DFT results

Within DFT-LDA, Cu3Au-type VPt3 is found to have an enthalpy of formation of -0.44 eV/atom. Experiment gives VPt3 (I4/mmm) a formation enthalpy of -110 kJ/mol, or -0.284 eV/atom (direct synthesis calorimetry at 1473 K).
Within r2SCAN meta-GGA, Ta15MnC16 (Im-3m) is found to have an enthalpy of formation of -0.62 eV/atom.
ZrAg4As3 (P21/m) was studied in r2SCAN+rVV10, where its enthalpy of formation equals -0.27 eV/atom.
Ag2Cu4O4(SeO3) (P-1) was studied in r2SCAN+rVV10, where its enthalpy of formation equals -0.68 eV/atom.
Within r2SCAN meta-GGA, FeCo3Al4 (P4/mmm) is found to have an enthalpy of formation of -0.44 eV/atom.
Ru3O4 (C2221) was studied in r2SCAN meta-GGA, where its enthalpy of formation equals -0.93 eV/atom.
BaIrTe3 (P4/nmm) was studied in r2SCAN meta-GGA, where its enthalpy of formation equals -0.72 eV/atom.
Within r2SCAN+rVV10, NbAsO3 (Immm) is found to have an enthalpy of formation of -2.07 eV/atom.
Cu2Hf2O5 (P-1) was studied in r2SCAN meta-GGA, where its enthalpy of formation equals -2.54 eV/atom.
Within r2SCAN+U, Y2VO5 (C2/c) is found to have an enthalpy of formation of -3.40 eV/atom.
Ca2OSe (P4/nmm) was studied in r2SCAN meta-GGA, where its enthalpy of formation equals -2.70 eV/atom.
Tl2CoF6 (F-43m) was studied in r2SCAN meta-GGA, where its enthalpy of formation equals -2.05 eV/atom.
CoSi2Bi (P-3) was studied in r2SCAN+rVV10, where its enthalpy of formation equals -0.27 eV/atom.
Within r2SCANh, Be19B2C9 (R3m) is found to have an enthalpy of formation of -0.26 eV/atom.
Within GGA-PBEsol, Ti2MoFe6 (R-3m) is found to have an enthalpy of formation of -0.21 eV/atom.
La2CoNi9 (Immm) was studied in r2SCAN meta-GGA, where its enthalpy of formation equals -0.20 eV/atom.
Within r2SCAN meta-GGA, La2Pd2O7 (Fd-3m) is found to have an enthalpy of formation of -2.03 eV/atom.
MgCoSb6 (C2/m) was studied in r2SCAN+rVV10, where its enthalpy of formation equals -0.04 eV/atom.
Within r2SCAN meta-GGA, FeCoNi2Ge2 (P-3m1) is found to have an enthalpy of formation of -0.14 eV/atom.
Li4Pt9H27 (P4/mmm) was studied in r2SCAN meta-GGA, where its enthalpy of formation equals -0.19 eV/atom.
Sn2VO5 (C2/m) was studied in r2SCAN+U+rVV10, where its enthalpy of formation equals -1.84 eV/atom.
Cu2NiTeO5 (C2/m) was studied in r2SCAN+U, where its enthalpy of formation equals -0.96 eV/atom.
Within r2SCAN meta-GGA, LiMnSe2 (Pbcn) is found to have an enthalpy of formation of -0.99 eV/atom.
Within r2SCAN+rVV10, CmPS3 (P-1) is found to have an enthalpy of formation of -1.23 eV/atom.
CaAg4O3 (P-1) was studied in r2SCAN meta-GGA, where its enthalpy of formation equals -0.86 eV/atom.
NdFeO3 (Pnma) was studied in r2SCAN meta-GGA, where its enthalpy of formation equals -2.75 eV/atom. As measured, it has a formation enthalpy of -1360 kJ/mol (compiled experimental thermochemistry).
Within r2SCAN meta-GGA, SrMn2Ge (Cmcm) is found to have an enthalpy of formation of -0.25 eV/atom.
Within r2SCAN meta-GGA, CaVO3F (P21/m) is found to have an enthalpy of formation of -3.16 eV/atom.
Sr3GaO2 (I4mm) was studied in r2SCAN meta-GGA, where its enthalpy of formation equals -2.08 eV/atom.
Within r2SCAN+rVV10, Gd2SnO5 (P21/c) is found to have an enthalpy of formation of -3.10 eV/atom.
Within r2SCAN meta-GGA, Ba5C2F2 (I4/mmm) is found to have an enthalpy of formation of -1.39 eV/atom.
Within r2SCAN+rVV10, V2Au3P3 (Pmmn) is found to have an enthalpy of formation of -0.42 eV/atom.